Q: What does r²SCAN give for tetragonal LuMn₂Ga₂C in No. 123?
A: The calculated density is 8.24 g/cm3, the E_hull (compound itself excluded from the hull) is 37 meV per atom, the cohesive energy is 4.37 eV atom⁻¹ and the DOS(EF) is 0.33 per eV per atom.

Q: What does derived from the RPA on formation and cohesion (on r²SCAN's orbitals) give for lautite (CuAsS) in No. 62?
A: The −ΔHf per unit mass (RPA) is 0.406 kJ/g.

Q: What does a fit to the RPA's screening (on r²SCAN's bands) give for orthorhombic ZnAlON in No. 26?
A: The inverse range of the dielectric screening is 1.40 Å⁻¹.

Task: estimate the r²SCAN result for ScTi4N5 in R-3m.
Answer: calculated density 5.19 g/cm3, E_hull (compound itself excluded from the hull) 2 meV per atom, cohesive energy 6.66 eV atom⁻¹ and DOS(EF) 0.38 per eV per atom

Task: estimate the r²SCAN+U+rVV10 result for tetragonal Sr₈Y₄CuW₃O₂₄ in No. 139.
Answer: net magnetization 0.00 Bohr magnetons per atom

Task: estimate the r²SCAN result for cubic Ti₃Al₂O in No. 213.
Answer: bulk elastic modulus 158 GPa

Q: What does r²SCAN give for InGaO₃ II?
A: The formation energy is -1.97 eV atom⁻¹.

Q: What does r²SCAN give for cubic Ta₂MoTc in No. 225?
A: The rigidity modulus is 113 GPa and the Young's modulus (Y) is 297 GPa.

Task: estimate the r²SCAN result for trigonal TiV₂ in No. 164.
Answer: bulk elastic modulus 118 GPa

Task: estimate the HSE06 result for Ruddlesden–Popper Ba₃Zr₂O₇.
Answer: computed band gap Eg 4.71 eV

Q: What does r²SCAN give for tetragonal EuCu₂O₄ in No. 88?
A: The net magnetization is 1.00 Bohr magnetons per atom.

Q: What does HSE06 give for monoclinic NiZr₂Te₄ in No. 8?
A: The computed band gap Eg is 0.00 eV.

Q: What does r²SCAN+U give for monoclinic Al₂VO₅ in No. 15?
A: The bulk elastic modulus is 127 GPa.

Task: estimate the r²SCAN result for cubic Cr₄SiSe₈ in No. 216.
Answer: volume 21.7 Å3/atom

Task: estimate the HSE06 result for orthorhombic RaBiO₂Cl in No. 63.
Answer: computed band gap Eg 4.17 eV

Q: What does a learned potential, at 300 K with vibrations, on a structure that the potential relaxed and DFT didn't give for hexagonal Ni₂HfSb in No. 194?
A: The MLIP atomic volume at 300 K with phonon contributions is 15.64 Å3/atom.

Task: estimate the r²SCAN result for monoclinic CaY₂Se₂S₂ in No. 10.
Answer: rigidity modulus 33 GPa and Young's modulus (Y) 80 GPa

Q: What does r²SCAN+rVV10 give for the (01-18) surface of BaSrNI in R-3m?
A: The E_surf is 0.37 J/m².

Q: What does HSE06 give for C2H6TeI2 in C2/c?
A: The computed smallest valence-to-conduction band separation at the same k-point is 2.58 eV.

Q: What does HSE06 give for AlGeP in P3m1?
A: The computed smallest valence-to-conduction band separation at the same k-point is 1.78 eV.

Task: estimate the HSE06 result for breyite (CaSiO3) in P-1.
Answer: computed band gap Eg 6.65 eV

Task: estimate the diffusion Monte Carlo on cohesion (with LDA's fixed nodes, against r²SCAN) result for cubic rubidium hexafluoroscandate in No. 225.
Answer: cohesive energy correction ΔE_coh from diffusion quantum Monte Carlo 0.04 eV atom⁻¹

Task: estimate the r²SCAN result for K3Li3P2 in R-3m.
Answer: formation energy -0.55 eV atom⁻¹

Q: What does r²SCAN give for monoclinic Cu₆Sn₅ in No. 15?
A: The net magnetization is 0.00 Bohr magnetons per atom.

Q: What does r²SCAN give for tetragonal Zr₂Co₂In(001) surface in No. 127?
A: The E_surf is 1.79 J/m².

Task: estimate the r²SCAN+rVV10 result for trigonal ordered Mg₀.₂Zn₀.₈Te in No. 156.
Answer: volume 29.2 Å3/atom

Task: estimate the r²SCAN result for Zr3Co2Zn in P4/mmm.
Answer: formation energy -0.31 eV atom⁻¹

Q: What does r²SCAN+rVV10 give for monoclinic Ag₂Al₂SeS₃ in No. 5?
A: The volume is 21.7 Å3/atom.

Q: What does r²SCAN give for orthorhombic Fe₅AlSi₄ in No. 19?
A: The bulk elastic modulus is 195 GPa.

Task: estimate the r²SCAN result for D024 TiNi₃.
Answer: volume 11.4 Å3/atom
In experiments on TiNi3 (P63/mmc), the volume is 11.67 Å³/atom (diffraction).

Task: estimate the r²SCAN result for cubic Dy₄MgCo in No. 216.
Answer: calculated density 7.96 g/cm3 and DOS(EF) 0.83 per eV per atom

Q: What does G0W0@r²SCAN give for SrBPO5 in P3121?
A: The lowest direct r2SCAN+G0W0 bandgap is 8.95 eV and the difference between the direct and fundamental band gaps (G0W0 from r2SCAN) is 0.00 eV.